DFT results

Calculations on the tungsten nickel beryllium silicide W₂Ni₂BeSi (space group Cmcm) with r²SCAN yield a ΔH_f of -0.40 eV/atom.

With r²SCAN, we obtain for the hafnium platinum silicide HfPtSi (space group P6̄2m) a ΔH_f of -1.10 eV/atom.

Calculations on CsCl-type mercuric telluride with r2SCAN+D4 yield a ΔH_f of 0.26 eV/atom. Experimentally, HgTe (F-43m) has a formation enthalpy of -33.9 kJ/mol (298 K).

Calculations on La3BN4 (space group Pna21) with r²SCAN yield a ΔH_f of -1.52 eV/atom.

With r²SCAN, we obtain for the rubidium palladium telluride Rb₂Pd₃Te₄ (space group Fmmm) a ΔH_f of -0.73 eV/atom.

With r²SCAN, we obtain for thallous oxide (space group R3̄m) a ΔH_f of -0.67 eV/atom. Measurements on it find a formation enthalpy of -178.7 kJ/mol (298 K).

With r²SCAN, we obtain for the cesium copper phosphide CsCu₂P₄ (space group I4/mmm) a ΔH_f of -0.31 eV/atom.

With r2SCAN+rVV10, we obtain for the rubidium nickel oxide RbNiO₂ (space group Pmmn) a ΔH_f of -1.20 eV/atom.

Calculations on RbBiSe2 (space group R-3m) with r2SCAN+rVV10 yield a ΔH_f of -0.92 eV/atom.

Calculations on Ce₄BiN₂Te (space group P4mm) with PBE yield a ΔH_f of -1.25 eV/atom.

With HSEsol, we obtain for the cesium palladium selenide CsPd₂Se₂ (space group R3̄m) a ΔH_f of -0.80 eV/atom.

With r²SCAN, we obtain for intermetallic PdHg (space group Cmcm) a ΔH_f of -0.17 eV/atom. When PdHg (P4/mmm) is measured, the formation enthalpy is -11.3 kcal/mol, or -0.245 eV/atom.

With r2SCAN+U, we obtain for LiV4O8 (space group I-4m2) a ΔH_f of -2.41 eV/atom.

Calculations on alpha-bismuth tantalate with r²SCAN yield a ΔH_f of -2.43 eV/atom.

With r2SCAN+rVV10, we obtain for Na₂Si₅B₅₀O₁₈ (space group P1) a ΔH_f of -1.17 eV/atom.

Calculations on ordered Ba₀.₅Ca₀.₅Rh₂P₂ (space group P4/mmm) with r²SCAN yield a ΔH_f of -1.07 eV/atom.

Calculations on KCo4Be2As2 (space group P4/mmm) with r²SCAN yield a ΔH_f of -0.19 eV/atom.

Calculations on BaHfS3 (space group Pm-3m) with r2SCAN+rVV10 yield a ΔH_f of -2.13 eV/atom.

Calculations on YOF (space group Imma) with r²SCAN yield a ΔH_f of -3.98 eV/atom. In experiments on YOF (R-3m), the formation enthalpy is -1235 kJ/mol (powder, 298 K, oxide melt drop solution calorimetry).

With r²SCAN, we obtain for Na2BaSiO4 (space group I-42m) a ΔH_f of -2.68 eV/atom.

With r²SCAN, we obtain for intermetallic Yb₇Au₃ (space group P6₃mc) a ΔH_f of -0.65 eV/atom.

Calculations on Ba2AuH3 (space group P-3m1) with HSE06 yield a ΔH_f of -0.54 eV/atom.

With r2SCAN+rVV10, we obtain for the lutetium hafnium niobium oxide LuHfNbO₆ (space group P1̄) a ΔH_f of -3.54 eV/atom.

With r²SCAN, we obtain for ThRhSn (space group Pnma) a ΔH_f of -0.88 eV/atom.